DFT results

Crystal  Symmetry  Case  Theory  Remark  Result  measured
wurtzite InSb  -  [1-100] axis strained uniaxially by +0.8%  DFT-PBE  -  lattice constant c 7.661 Å; mass per unit volume 5.425 g/cm3; average nearest-neighbor distance ⟨dNN⟩ 2.862 Å; shortest Sb–X distance (X in the first shell) 2.862 Å; first-shell Sb bond distance (max.) 2.870 Å; mean ε_trans -0.217 %  InSb (P63mc): a = 4.571, c = 7.522 Å (nanostructure, X-ray diffraction); unstrained InSb (F-43m): density = 5.78 g/cm³ (300 K)
orthorhombic PbCl2  No. 64  -  rev-vdW-DF2  doubtful  lattice constant c 11.67 Å  -
tetragonal PbTiO3  -  (100) biaxial strain, ε = -0.75%  DFT-PBEsol  -  lattice constant c 4.178 Å; mass per unit volume 8.041 g/cm3; average nearest-neighbor distance ⟨dNN⟩ 1.996 Å; shortest Ti–X distance (X in the first shell) 1.777 Å; first-shell Ti bond distance (max.) 1.977 Å  unstrained PbTiO3 (P4mm): density = 7.9 g/cm³ (single crystal); unstrained PbTiO3 (tetragonal perovskite, P4mm): a = 3.903, c = 4.154 Å (293 K)
defect chalcopyrite CdGa2S4  -  [100] axis strained uniaxially by +1.5%  DFT-PBEsol  -  lattice constant c 10.20 Å; mass per unit volume 4.013 g/cm3; average nearest-neighbor distance ⟨dNN⟩ 2.336 Å; shortest Cd–X distance (X in the first shell) 2.519 Å; first-shell Cd bond distance (max.) 2.523 Å; mean ε_trans -0.481 %  unstrained CdGa2S4 (defect chalcopyrite, I-4): a = 5.577, c = 10.08 Å (298 K), density = 4.03 g/cm³